Si, two-dimensional structure
functional: revPBE+D3(BJ)
minimum optical phonon frequency ω_min at the Γ point (imaginary modes negative): -134.8 cm⁻¹

PbLaFe₂O₆ (R32)
functional: PET-OMat-S (machine-learned potential)
minimum optical phonon frequency ω_min at the Γ point (imaginary modes negative): -39.30 cm⁻¹

β-Si₃N₄ (P6₃/m), +2% biaxial strain in (101̄0), no Poisson relaxation
functional: DFT-PBE
theoretical lowest direct bandgap: 4.188 eV
experiment: unstrained Si3N4 (cubic spinel, Fd-3m): band gap = 4.8 eV (powder, soft X-ray absorption and emission spectroscopy)

Pd₄SiGe₃ (I4mm), -1.6% uniaxial strain parallel to [100]
functional: MACE-MPA-0 (machine-learned potential)
average volume per atom: 15.4 Å3/atom

GeSn₅N₈ (R3̄m)
functional: PET-OMat-S (machine-learned potential)
remark: without LO-TO splitting
top zone-centre optical mode: 710 cm⁻¹

Ti2Co2GeSi (P-6), -1.5% uniaxial strain along [0001]
functional: DFT-r2SCAN
mean transverse strain ε_trans: 0.504 %

Sc₂GaAlO₆ (Cm), at the lattice parameters of In₂GaAlO₆
functional: r2SCAN+rVV10
electron effective mass: 0.46 m₀

ZnO, two-dimensional structure
functional: DFT-HSE06
theoretical bandgap: 2.21 eV